Calculated properties

ilmenite NaSbO3 (R-3) by SevenNet-0+D3(BJ) (machine-learned potential) => formation enthalpy -1.8 eV/atom
KLiTa2O6 (C2) by DFT (PBEsol) => mean atomic volume 14 Å^3/atom
CaMnSSe (R3m) by DFT (LDA) (remark: not the ground state) => calculated band gap 0.0 eV
S$_{5}$Sn$_{2}$Te$_{3}$W$_{2}$ (P3m1), biaxially strained by +1% in the (0001) plane by LAK => density of states within about 0.4 eV of the Fermi energy 0.219 states/eV per atom
Ag$_{5}$Cl$_{2}$PS$_{4}$ (Amm2), biaxially strained by -1.6% in the (010) plane by DFT (LDA) => calculated band gap 1.4 eV [lab value: unstrained Ag5Cl2PS4 (Amm2): band gap 2.71 eV (powder, UV-vis-NIR diffuse reflectance)]
SrCaTi2O6 (I-42m), -3.6% biaxial strain in the (001) plane by hybrid DFT (HSE06) => calculated band gap 3.8 eV
Pb$_{2}$Se$_{3}$Sn (Cmcm) by PET-OMAD-S (machine-learned potential) => formation enthalpy -0.5 eV/atom
B$_{4}$MnTa (R3m), biaxially strained by +1% in the (0001) plane by DFT (PBEsol) => relative change in the (0001) interplanar spacing -0.526 %
As$_{3}$Ga$_{2}$In (Pm), ordered, space group Pm, 44% unlike pairs by PET-MAD-S 1.6 (machine-learned potential) => total energy with respect to the Pm configuration with 50% unlike-atom pairs -1.965 meV atom⁻¹
titanium disulfide, 2D form by DFT (LDA) => wavenumber of the lowest-lying optical phonon at the Brillouin zone centre (negative if imaginary) 193.8 cm^-1
ordered Mg$_{0.75}$Zn$_{0.25}$O (Cmmm) by WC (remark: doubtful: it includes the strain energy of another functional's geometry) => ΔE (vs. C2/m phase) 0.70 meV atom⁻¹
FHK$_{2}$ (P4/mmm), +3% biaxial strain in (110), no Poisson relaxation by DFT (r2SCAN) => wavenumber of the lowest-lying optical phonon at the Brillouin zone centre (negative if imaginary) 87.10 cm^-1, relative permittivity ε$_{r}$ (electronic contribution, averaged over directions) 2.207, directionally averaged long-wavelength refractive index 1.486
tetragonal NbHfGe2O8 (P-4m2) by DFT (PBE) => density 6.894 g/cm3, mean nearest-neighbor separation 1.955 Å, lattice constant a 3.489 Å, lattice parameter c 10.78 Å, ⟨d$_{NN}$⟩ (Ge site, 4-fold coordination) 1.962 Å
InNPb$_{2}$ (P6$_{3}$/mmc) by MACE-MPA-0 (machine-learned potential) => formation enthalpy 0.4 eV/atom
BrCs$_{2}$Na$_{2}$P (P4mm) by DFT (PBE) => mean atomic volume 37 Å^3/atom
stishovite (silica) by DFT (LDA) (remark: doubtful: it includes the strain energy of another functional's geometry) => formation enthalpy -3.1 eV/atom [lab value: formation enthalpy -874.4 kJ/mol, or -3.0207 eV/atom (stishovite, 298 K)]
ordered GeS$_{1.75}$Se$_{0.25}$ (R3m) by DFT (PBE) => mean atomic volume 21 Å^3/atom
zinc telluride (P6$_{3}$mc) by HSE06@PBE => calculated band gap 1.9 eV [lab value: ZnTe (F-43m): band gap 2.39 eV (2 K)]
RhCo6Ni5 (P3m1), +1.6% uniaxial strain along [0001] by MACE-MPA-0 (machine-learned potential) => mean atomic volume 11 Å^3/atom
GeHf$_{2}$O$_{8}$Si (I-4), biaxially strained by +2.4% in the (110) plane by DFT (PBEsol) (remark: doubtful) => hole effective mass (harmonic mean over directions) 1.458 m₀, strain energy 13.19 meV atom⁻¹
Al$_{6}$Ru$_{3}$Ti (Amm2), biaxially strained by +1% in the (010) plane by PET-MAD-S 1.6 (machine-learned potential) => mean atomic volume 14 Å^3/atom
GeN$_{4}$Si$_{2}$ (Imma), +1.6% biaxial strain in (001), no Poisson relaxation by SevenNet-l3i5 (machine-learned potential) => strain energy 8.695 meV atom⁻¹, direction-averaged in-plane stress σ$_{ip}$ (positive for tension) 9.264 GPa
ordered W$_{0.5}$Mo$_{0.5}$Ru$_{3}$ (P-6m2) by DFT (PBEsol) => mean atomic volume 14 Å^3/atom
antifluorite Li2S (Fm-3m) by PBE+D3(BJ) => elastic modulus C$_{44}$ 38.94 GPa, Poisson's ratio (Hill) 0.188, longitudinal wave velocity of the polycrystalline aggregate 7.372 km/s, polycrystalline shear wave velocity 4.569 km/s, θ$_{D}$ from the mean sound velocity 616.9 K
BiAsO4 (I41/a), +2% biaxial strain in the (001) plane by DFT (PBE) => mean atomic volume 13 Å^3/atom [lab value: unstrained BiAsO4 (I41/a): volume 12.58 Å³/atom (diffraction)]
silver tetrafluoroborate (Cmcm) by DFT (PBEsol) => wavenumber of the lowest-lying optical phonon at the Brillouin zone centre (negative if imaginary) 15.14 cm^-1, relative permittivity ε$_{r}$ (electronic contribution, averaged over directions) 2.211, directionally averaged long-wavelength refractive index 1.487
ordered W$_{0.75}$Mo$_{0.25}$S$_{2}$ (P-6m2), +2.4% uniaxial deformation along [0001], cell otherwise fixed by B3LYP => calculated band gap 2.0 eV [lab value: W0.75Mo0.25S2 (alloy, P63/mmc): optical gap 1.9 eV (1 layer, reflectance contrast at room temperature)]
rock-salt NaCl (Fm-3m) by DFT (LDA) => calculated direct gap E$_{g}$,dir 4.803 eV [lab value: band gap 8.8 eV (single crystal, approximate, from Wannier-Mott exciton series limit)]
CrB-type AlHf, at p = 15 GPa by PET-OMAD-S (machine-learned potential) => mean atomic volume 17 Å^3/atom
AuCa$_{2}$N (Fm-3m), at p = 2.5 GPa by DFT (r2SCAN) => hole effective mass (harmonic mean over directions) 0.248 m₀
Co$_{5}$Ni (P2/m) by DFT (LDA) => calculated band gap 0.0 eV
HfZrCl8 (P2) by SevenNet-0+D3(BJ) (machine-learned potential) => mean atomic volume 27 Å^3/atom